{"compound": "LaY5Sc2O12", "space_group": "P1", "system": "at 9 gigapascals", "method": "PBEsol", "calculated Eg^dir [eV]": 4.638}
{"compound": "Al2Ge3", "space_group": "Fmmm", "method": "HSE06", "near-Fermi-level density of states (DOS, window half-width ≈ 0.2 eV) [states/eV per atom]": 0.368}
{"compound": "Hf3Ta3Si4", "space_group": "Amm2", "system": "uniaxial strain ε = -2% along [100]", "method": "r2SCAN", "near-Fermi-level density of states (DOS, window half-width ≈ 0.2 eV) [states/eV per atom]": 0.279, "E(ε) − E(0) [meV/atom]": 4.298, "axial stress under uniaxial loading (tensile positive) [GPa]": -3.938}
{"compound": "C6H16ClIN2Zn", "space_group": "C2/c", "system": "at 1 gigapascals", "method": "rVV10", "calculated Eg^dir [eV]": 4.275}
{"compound": "W4Mo3", "space_group": "I4/mmm", "system": "uniaxial strain ε = +2% along [110]", "method": "PET-MAD-S 1.6 (machine-learned potential)", "E(ε) − E(0) [meV/atom]": 5.249, "axial stress under uniaxial loading (tensile positive) [GPa]": 5.366}
{"compound": "NpCo2", "space_group": "Fd-3m", "system": "under biaxial strain of +2.25% in the (001) plane", "method": "PBEsol+SOC", "near-Fermi-level density of states (DOS, window half-width ≈ 0.2 eV) [states/eV per atom]": 2.595, "highest spin moment of any atom [μ_B]": 0.008, "expt.": "unstrained NpCo2 (Fd-3m): ordered moment = 0.5 μB (powder, for Np, 5 K, polarized neutron diffraction at 60 kOe)"}
{"compound": "BeZnSe2", "space_group": "P1", "method": "GW (G0W0 from r²SCAN)", "calculated bandgap [eV]": 3.77}
{"compound": "CaAu4Pt2", "space_group": "I4/mmm", "method": "r2SCAN", "near-Fermi-level density of states (DOS, window half-width ≈ 0.2 eV) [states/eV per atom]": 0.385}
{"compound": "Li3AsO4", "space_group": "P-43n", "method": "SevenNet-0 (machine-learned potential)", "Hill-averaged shear modulus GH [GPa]": 35.08, "Hill-averaged Young's modulus [GPa]": 88.57, "C11 [GPa]": 120.0, "C12 [GPa]": 33.23, "C44 [GPa]": 30.41, "Poisson's ratio νH in the Hill approximation": 0.263}
{"compound": "Ag4Ni4Bi", "space_group": "I4/mmm", "method": "HSE06", "near-Fermi-level density of states (DOS, window half-width ≈ 0.2 eV) [states/eV per atom]": 0.262, "DOS spin polarization near EF [%]": -13.19, "highest spin moment of any atom [μ_B]": 1.036}
{"compound": "KVCl6", "space_group": "F-43m", "system": "uniaxial strain ε = -2% along [111]", "method": "HSE06", "calculated bandgap [eV]": 1.98}
{"compound": "NpIr2Si2", "space_group": "P4/nmm", "system": "+2.25% uniaxial strain along [001]", "method": "PBEsol", "remark": "not the ground state", "V/N [A^3/atom]": 16.5}
{"compound": "Au4B", "space_group": "R-3m", "method": "PBEsol", "E_f [eV atom⁻¹]": 0.27}
{"compound": "MgZn2Cl6", "space_group": "C2/m", "method": "HSE06", "calculated bandgap [eV]": 5.94}
{"compound": "Ga4NP2As", "space_group": "P3m1", "system": "P3m1 site ordering, fraction of unlike pairs = 30%", "method": "r2SCAN", "crystal density [g/cm³]": 4.805, "mean nearest-neighbour distance [Å]": 2.224, "lattice constant a [Å]": 3.735, "lattice parameter c [Å]": 24.59}
{"compound": "Nb2MoVS8", "space_group": "Pmm2", "method": "HSE06+D3(BJ)", "remark": "doubtful", "DOS spin polarization near EF [%]": -16.44}